DFT results

Cd8S3Se4Te (P4/mmm); hybrid DFT (HSE06) (remark: doubtful: it includes the strain energy of another functional's geometry); E_f -0.5 eV/atom
cobalt silicide (Co₃Si) (No. 221), NM calculation; MS1; electronic density of states near the Fermi level (within about 0.4 eV) 1.206 states/eV per atom; E − E(FM start) 66.22 meV per Co atom
TaNbO5 (Pm), at 2.5 GPa; HSE06@PBE; calculated bandgap 3.7 eV
C₅FeSe₅ (No. 15); r2SCAN+rVV10; hole conductivity effective mass (directional harmonic mean) 1.168 m_e
Sr2ZrTiO6 (P4/mmm); DFT (r2SCAN) (remark: doubtful); hole conductivity effective mass (directional harmonic mean) 1.291 m_e
intermetallic Ru₄Rh₃Co (No. 6), (001) in-plane biaxial strain of +0.8%; DFT (PBEsol); magnetization M 0.2 μB/atom
intermetallic Sc₃Pd₂Sn₄ (No. 174); hybrid DFT (HSE06); E_f -0.7 eV/atom
titanium vanadium tin germanide (TiV₃Sn₂Ge₂) (No. 156); DFT (PBEsol); electronic density of states near the Fermi level (within about 0.2 eV) 0.645 states/eV per atom; spin polarisation of the electronic states near the Fermi level -0.49 %; largest single-site spin moment (m_max) 0.214 μ_B
4H-SiC, [11̄00]–[112̄0] shear strain: +3%; TASK; hole conductivity effective mass (directional harmonic mean) 0.660 m_e; vs lab value: unstrained SiC (4H, P63mc): hole mass = 1 m_e (300 K)
Mg3Hg2S5 (I-4m2); DFT (PBEsol); lowest optical phonon frequency at Γ (imaginary shown as negative) 22.50 cm⁻¹
lanthanum tin lead oxide (La₄SnPbO₁₀) (No. 10), under uniaxial strain of +3% in the [010] direction; DFT (PBEsol); mean atomic volume 14 A^3/atom
Ba₃SrGe₂O₈ (No. 38), [100]–[010] shear strain: +3%; DFT (r2SCAN); strain energy Es 2.298 meV per atom; shear stress 1.701 GPa
intermetallic HfRu₆Sn (No. 123); DFT (PBEsol); E_f 0.0 eV/atom
intermetallic Mg₃Pb₃Cu₄In₄ (No. 8), Cm site ordering, fraction of unlike pairs = 38%; DFT (PBEsol) (remark: doubtful); ΔE relative to the C2/m ordered structure (100% unlike pairs) 14.64 meV per atom
potassium lithium strontium phosphide (K₂Li₂SrP₂) (No. 166), -3% biaxial strain in (0001), no Poisson relaxation; PET-MAD-S 1.6 (machine-learned potential); strain energy Es 11.39 meV per atom; mean in-plane stress σ∥ (positive = tensile) -1.998 GPa
Pb₃ZrTiSnO₉ (No. 8), (010) in-plane biaxial strain of -0.5%; DFT (r2SCAN); hole conductivity effective mass (directional harmonic mean) 0.720 m_e; strain energy Es 0.532 meV per atom; mean in-plane stress σ∥ (positive = tensile) -1.137 GPa
intermetallic Mg₄IrPtAl₂ (No. 187), (0001) in-plane biaxial strain of -2%; SCAN+rVV10 (remark: doubtful); electronic density of states near the Fermi level (within about 0.2 eV) 0.351 states/eV per atom
lead tin oxide (PbSnO₃) (No. 140), (001) in-plane biaxial strain of +1.5%; hybrid DFT (HSE06); calculated min. direct gap 3.398 eV; strain energy Es 4.620 meV per atom; mean in-plane stress σ∥ (positive = tensile) 3.853 GPa; vs lab value: unstrained PbSnO3 (Fd-3m): band gap = 2.8 eV (powder, UV-vis diffuse reflectance)
intermetallic TiHg (No. 129); WC; magnetization M 0.1 μB/atom
ruthenium palladium iridium silicide (RuPd₃Ir₂Si₃) (No. 8); DFT (r2SCAN); mean atomic volume 14 A^3/atom
intermetallic FeCo₃Au₃ (No. 8); DFT (r2SCAN); magnetization M 1.3 μB/atom
Hg₃Be₂Se₄Te (No. 160); DFT (PBEsol); calculated density 7.104 g/cm^3; average nearest-neighbor distance 2.452 Å; length of lattice vector a 4.068 Å; c lattice constant 52.04 Å; ⟨d⟩ from the Hg site to its 4 NNs 2.646 Å
Rb2K2MgBi2 (R-3m); DFT (r2SCAN); conduction-band effective mass 0.18 m_e
C₇H₆ClNO₂ (No. 2), at 1.5 GPa; DFT (LDA); calculated min. direct gap 3.341 eV
La₂TiGeO₇ (No. 36); DFT (PBEsol); E_f -3.0 eV/atom
calcium bismuth tantalum oxide (Ca₂BiTaO₆) (No. 225); hybrid DFT (HSE06); calculated density 6.255 g/cm^3; average nearest-neighbor distance 2.198 Å; length of lattice vector a 8.440 Å; ⟨d⟩ from the Ca site to its 12 NNs 2.987 Å
Hf₃SSe₃Te₂ (No. 156); LDA+SOC; electronic density of states near the Fermi level (within about 0.2 eV) 0.244 states/eV per atom
calcium gallium oxide (Ca₂Ga₂O₅) (No. 46), (001) in-plane biaxial strain of -2%; DFT (PBEsol); strain energy Es 9.206 meV per atom; mean in-plane stress σ∥ (positive = tensile) -5.985 GPa
zirconium titanium oxide (ZrTiO₄) (No. 13), (010) in-plane biaxial strain of -1%; DFT (r2SCAN); mean atomic volume 11 A^3/atom
In4AlP4Sb (Imm2); hybrid DFT (HSE06); calculated bandgap 1.0 eV
intermetallic Pd₆Cu₂Zn (No. 69); DFT (PBEsol); lowest optical phonon frequency at Γ (imaginary shown as negative) 108.8 cm⁻¹
intermetallic Ru₃AgCo₃ (No. 160); PET-OMat-S (machine-learned potential); incompressibility 192 GPa